Simulation summary

| Compound | Symmetry | Case | Functional | Remark | Result | experimental value |
|---|---|---|---|---|---|---|
| RuIrSi2 | P4/mmm | Ni substituting for Ir, 1 in 8 | DFT-PBEsol | - | ΔE_sub -0.40 eV | - |
| SnGe2Si3N8 | Pm | neutral Sn-on-Si antisite (site 3 of 3), 28-atom cell | DFT-PBE | - | average nearest-neighbor outward relaxation at the defect site 0.212 Å; maximum displacement of a host atom from its unrelaxed position 0.272 Å | - |
| AuAlC2N4 | C2/m | (010) facet, 7.9-Å-thick slab | hybrid DFT (HSE06) | - | electron affinity (EA) 2.78 eV | - |
| Mg2ZnO3 | P-3m1 | Li at the Zn position, site fraction 1/9 | DFT-PBEsol | - | calculated widest DOS gap near the Fermi level EF 3.299 eV; calculated highest occupied to lowest unoccupied eigenvalue gap 0.000 eV | - |
| MgPbO3 | R3c | (11-20) facet, 8.1-Å-thick slab | DFT-PBEsol | - | specific surface energy 1.19 J/m² | - |
| ordered In0.5Ga0.5Te | P-6m2 | P at the Te position (next to 3 Ga), site fraction 1/16 | PBE+D3(BJ) | doubtful: the moment doesn't fit the electron count, so bands are partly filled on this k-mesh | calculated highest occupied to lowest unoccupied eigenvalue gap 0.000 eV | - |
| Zr2TiPtSi4 | Pm | - | DFT-PBE | - | density of states N(E) averaged over approximately EF ± 0.4 eV 0.548 states/eV per atom | - |
| AuAl | P21/m | (010) facet, 5.2-Å-thick slab | PET-OMat-S (machine-learned potential) | - | specific surface energy 0.95 J/m² | - |
| Zr12MnNiTe4 | P-62m | - | DFT-PBEsol | - | density of states N(E) averaged over approximately EF ± 0.4 eV 0.803 states/eV per atom | - |
| Ga5P4As | R3m | (11-20) surface, 5.9 Å film | DFT (r2SCAN) | - | electron affinity (EA) 4.87 eV | - |
| D019 Ti3In | P63/mmc | Mg at the In position, site fraction 1/6 | DFT-PBEsol | - | a-axis length 5.836 Å; c 4.731 Å; average bond length at the dopant site (12 nearest neighbors) 2.917 Å; change in cell volume per atom 0.055 % | - |
| graphite (C) | P63/mmc | neutral monovacancy (site 2 of 2), 36-atom simulation cell | SCC-DFTB+LJ (tight binding) | doubtful: the moment doesn't fit the electron count, so bands are partly filled on this k-mesh | calculated highest occupied to lowest unoccupied eigenvalue gap 0.000 eV | - |
| D03 Fe3Ga | - | - | DFT-PBEsol | - | density of states N(E) averaged over approximately EF ± 0.2 eV 0.832 states/eV per atom; avg. Fermi velocity vF 2.599 10⁵ m/s; spin polarization around the Fermi energy -39.59 %; largest single-site spin moment (m_max) 2.381 Bohr magnetons | ordered moment 1.7 μB (for Fe) |
| high-temperature clinoenstatite (MgSiO3) | - | (001) facet, 5.0-Å-thick slab | PBEsol+D3(BJ) | - | electron affinity (EA) 2.62 eV | - |
| GaVC2 | P63mc | - | DFT (r2SCAN) | doubtful: it includes the strain energy of another functional's geometry | heat of formation 0.26 eV atom⁻¹ | - |
| Heusler ScCu2In | Fm-3m | (110) surface, 4.5 Å film | DFT-PBE | - | density of states N(E) averaged over approximately EF ± 0.2 eV 0.652 states/eV per atom | - |
| ordered Zr0.5Hf0.5N | P4/mmm | (110) facet, 4.5-Å-thick slab | DFT (r2SCAN) | - | calculated bandgap energy 0.00 eV | - |
| delafossite LaCuO2 | R-3m | - | DFT-PBE | - | a-axis length 3.860 Å; c 17.08 Å; density 5.299 g cm⁻³; nearest-neighbor distance averaged over all atoms 1.979 Å; minimum nearest-neighbour distance 1.821 Å | a = 3.83, c = 17.1 Å (diffraction) |
| Al3P2As | Imm2 | (100) surface, 3.9 Å film | DFT (LDA) | - | specific surface energy 0.84 J/m² | - |
| ordered CdTe0.75Se0.25 | P-43m | - | PET-MAD-S 1.6+D3(BJ) (machine-learned potential) | - | Debye temperature (elastic) 156.5 K | - |
| Hf2NbTa2C5 | Imm2 | - | DFT-PBE | doubtful: it includes the strain energy of another functional's geometry | heat of formation -0.81 eV atom⁻¹ | - |
| RbBH4 | - | (001) film, about 10 Å thick (on the ordered crystal's own axes), with F for the outermost H | hybrid DFT (HSE06) | - | electron affinity (EA) 0.76 eV | - |
| BiInAsSb | R3m | neutral Bi-on-As antisite, 28-atom cell | DFT-PBEsol | - | density of states N(E) averaged over approximately EF ± 0.4 eV 0.539 states/eV per atom | - |
| GeSe2 | Fdd2 | (010) facet, 9.7-Å-thick slab | PBE+D3 | - | calculated direct band gap 1.391 eV | bulk GeSe2 (P21/c): band gap 2.5 eV (crystalline) |